Calculations on PbSiC2 (space group R3m) with DFT-r2SCAN yield a formation enthalpy of 0.83 eV/atom.

With DFT (LDA), we obtain for Nb2N3 (space group Pnma) a shear modulus μ of 175 GPa and an elastic modulus (E) of 450 GPa.

With DFT-r2SCAN, we obtain for rhombohedral EuZr3C2N2 (0001) (space group R-3m, no. 166) (another cut) a surface energy γ of 2.79 J/m².

With r2SCAN+U, scaled to measurement, we obtain for wadsleyite (Mg$_2$O$_4$Si) (space group Imma, no. 74) a photoluminescence (PL) emission energy of divalent manganese from r2SCAN with a Hubbard U correction of 1.59 eV.

With DFT-r2SCAN, we obtain for Hf$_{12}$K$_6$N$_{17}$ (space group P2/m, no. 10) a magnetization M of 0.00 μB/atom.

Calculations on MoSb11As12Te36 (space group Pm) with r2SCAN+rVV10 yield a site magnetic moment (max.) of 2.11 Bohr magnetons, a magnetization of 0.00 T and a ferromagnetic stabilization energy relative to the lowest competing magnetic order of -3 meV per magnetic atom.

With DFT-r2SCAN, we obtain for tetragonal Fe$_8$O$_{23}$Sr$_8$ an elongation of the Wulff shape of 1, a degree of flatness of the equilibrium particle shape of 1.01, a dominant facet family's share of the equilibrium crystal shape (ECS) area of 27 %, a weighted surface energy of the Wulff shape of 1.18 J/m², a nanoparticle formation energy (size 5 nm) of -2.205 eV/atom and a Wadell sphericity of the Wulff polyhedron of 0.96.

Calculations on CuGe$_6$Pr$_2$ (space group C2/m, no. 12) with DFT-r2SCAN yield a volumetric mass density of 6.96 g/cc, an energy relative to the most stable decomposition products of -6 meV per atom and a DOS at E$_F$ of 0.19 per eV per atom.

With DFT-r2SCAN, we obtain for Hf$_7$O$_{16}$Ru(100) (space group P1, no. 1) (remark: may be polar) a surface energy γ of 1.40 J/m².

Calculations on triclinic Ag7 Al7 F32 Mo1 Rb1 (space group P1) with DFT-HSE06 yield a calculated E$_g$ of 2.79 eV.

With r2SCAN+rVV10, we obtain for AsCd$_3$I$_3$ (space group Cmc2$_1$, no. 36) a volumetric mass density of 5.11 g/cc, an energy relative to the most stable decomposition products of 21 meV per atom and an atomisation energy per atom of 2.13 eV/atom.

When Al2LiPt (Fm-3m) is measured, the volume is 13.44 Å³/atom (diffraction). With DFT-r2SCAN, we obtain for Al$_2$LiPt (space group Fm$\bar{3}$m, no. 225) a volume of 13.8 A^3/atom.

With DFT-r2SCAN, we obtain for Cu$_2$S$_4$SiSr (space group I$\bar{4}$2m, no. 121) a K$_0$ of 65 GPa.

Calculations on N$_{O}$ in O$_7$Tl$_2$U$_2$ (space group Imma, no. 74) with the study of a defect in DD-RSH-CAM (on r2SCAN's structures) yield a donor level below the CBM (DD-RSH-CAM) of 2.15 eV, a defect acceptor ionization energy E$_A$ − E$_V$ from DD-RSH-CAM of 2.21 eV and a min(E$_T$ − E$_V$, E$_C$ − E$_T$) for the deepest defect level in DD-RSH-CAM of 2.15 eV.

Calculations on Na3Y4AgSe6S2 (space group P3m1) with DFT-r2SCAN yield a volume of 25.1 A^3/atom.

When In2Se3 (beta' (monoclinic, layered), C2/m) is measured, the bulk modulus is 41.7 GPa (powder, synchrotron XRD in diamond anvil cell). Calculations on In$_2$Se$_3$ (space group I4$_1$/amd, no. 141) with r2SCAN+rVV10 yield a K$_0$ of 48 GPa.

Calculations on GeInTe (space group R$\bar{3}$m, no. 166) with r2SCAN+rVV10 yield a formation enthalpy of -0.26 eV/atom.

With r2SCAN+rVV10, we obtain for AlAsO$_3$ (space group P6$_3$22, no. 182) a shear modulus μ of 37 GPa and an elastic modulus (E) of 92 GPa.

With DFT-r2SCAN, we obtain for La2O2Te (space group I4/mmm) a volumetric mass density of 6.47 g/cc and an atomisation energy per atom of 6.47 eV/atom.

With r2SCANh, we obtain for AlO$_{20}$Ti$_5$WZr$_3$ (space group P$\bar{1}$, no. 2) a calculated smallest direct gap of 1.92 eV, a volumetric mass density of 5.55 g/cc and an energy relative to the most stable decomposition products of 21 meV per atom.

With DFT-r2SCAN, we obtain for LiO$_3$Sb (space group C2/m, no. 12) a K$_0$ of 90 GPa.

With DFT-r2SCAN, we obtain for C$_9$Ta$_{10}$(011) (space group C2/m, no. 12) a surface energy γ of 3.13 J/m².

With r2SCAN+rVV10, we obtain for Au$_2$S$_3$Si(201) (space group C222, no. 21) a surface energy γ of 0.56 J/m².

With DFT-r2SCAN, we obtain for CaLaTl$_2$ (space group Fm$\bar{3}$m, no. 225) a volumetric mass density of 8.08 g/cc, an energy relative to the most stable decomposition products of -10 meV per atom, an atomisation energy per atom of 3.09 eV/atom and a DOS at E$_F$ of 0.71 per eV per atom.